A neutral V$_\text{Lu}$ center in Al1 B8 Ga1 Lu2 (No. 38) (24-atom cell, from the pure elements) was studied in r2SCAN, where its formation energy equals 3.96 eV.
A Bi$_\text{W}$ center in hexagonal WC (No. 187) (1 in 18) was studied in PBEsol, where its lattice constant a equals 2.921 Å, its lattice constant c equals 2.848 Å, its mean distance from the doped site to its 6 nearest neighbours equals 2.370 Å and its change in volume per atom equals 2.257 %.
Sc8AlGaN10 (R-3m) was studied in PBE, where its density equals 4.492 g/cm³, its mean distance to the nearest neighbour equals 2.218 Å, its lattice constant a equals 3.159 Å, its lattice constant c equals 76.51 Å, its mean distance from Ga to its 6 nearest neighbours equals 2.183 Å and its mean distance from Al to its 6 nearest neighbours equals 2.147 Å.
N2 Sc1 Y1 (No. 123) was studied in PBEsol, where its bulk modulus equals 186 GPa.
Within HSE06@PBE, a (11$\bar{2}$0)-oriented surface of ordered Ga$_{0.5}$Al$_{0.5}$N (No. 156) (7.9 Å film) is found to have an electron affinity of 3.15 eV.
A thin (001)-oriented layer of B1 Cr1 (about 7 Å thick, with V for the outermost Cr) was studied in PBEsol, where its theoretical band gap equals 0.00 eV.
Al4 As3 F3 (No. 8) was studied in PBE, where its mean electron effective mass equals 0.20 m_e.
Within WC, As4 Be3 La2 (No. 187) is found to have a formation energy of -0.50 eV/atom.
Experiment gives GeS0.5Se0.5 (alloy, Pnma) an ionisation energy of 5.6 eV (XPS). An atomically thin sheet of ordered GeS$_{0.5}$Se$_{0.5}$ (No. 26) (3 layers) was studied in rVV10 (remark: doubtful), where its ionization energy equals 4.69 eV.
CdMgTe2 (P3m1) was studied in PBEsol, where its lattice constant a equals 4.573 Å, its lattice constant c equals 7.460 Å, its density equals 4.816 g/cm³, its mean distance to the nearest neighbour equals 2.795 Å and its shortest distance between two atoms equals 2.786 Å.
Within PBE, the (001) surface of CoWP (Pnma) (6.7 Å film) is found to have a mean distance to the nearest neighbour of 2.259 Å, a distance between the film's outermost nuclei of 5.552 Å and a shortest distance between two atoms of 2.160 Å.
Within PBE, an Al$_\text{Sc}$ center in N3 Sc2 Y1 (No. 12) (1 in 10) (remark: doubtful: it includes the strain energy of another functional's geometry) is found to have a substitution energy of 2.54 eV.